Computed values

When La2NiPtSi2 (space group Pc) is calculated with r²SCAN+rVV10, the cell volume per atom is 21.1 Å^3/atom.
When K1 P1 Sr1 (space group F-43m, No. 216) is calculated with PBEsol, the cell volume per atom is 32.9 Å^3/atom.
We ran r2SCAN on Al3 As6 Ga2 In1 (space group P3m1, No. 156) (+4.5% isotropic strain within the (0001) plane) and found that its cell volume per atom is 25.5 Å^3/atom.
When gamma-CuTi-type TiAg (uniaxial [110] strain of +0.8%) is calculated with PBEsol, the cell volume per atom is 16.6 Å^3/atom. In experiments on unstrained TiAg (P4/mmm), the volume is 17.17 Å³/atom (diffraction).
We ran MS-B86bl on Ca2 La1 Rh1 Sr1 (space group P4/mmm, No. 123) and found that its cell volume per atom is 38.3 Å^3/atom.
When Cu6 Ga2 N1 (space group Fm-3m, No. 225) is calculated with LDA, the cell volume per atom is 11.5 Å^3/atom.
We ran HSE06 on Au2 Co1 Ir1 Sr8 (space group I4/mmm, No. 139) (remark: doubtful) and found that its cell volume per atom is 37.1 Å^3/atom.
When In2 Sc1 Zn1 (space group P4/mmm, No. 123) is calculated with PET-OMAD-S (machine-learned potential), the cell volume per atom is 19.8 Å^3/atom.
When Ge1 Ni1 Ta1 (space group P-62m, No. 189) is calculated with optPBE-vdW, the cell volume per atom is 14.5 Å^3/atom.
When MgCd3SeTe2S (space group Pm) is calculated with WC, the cell volume per atom is 29.5 Å^3/atom.
When InBSb2 (space group P-4m2) (+0.8% uniaxial strain along [001]) is calculated with PET-MAD-S 1.6 (machine-learned potential), the cell volume per atom is 25.6 Å^3/atom.
We ran r2SCAN on Bi2 Cs1 Mg2 Rb1 (space group P4mm, No. 99) and found that its cell volume per atom is 37.6 Å^3/atom.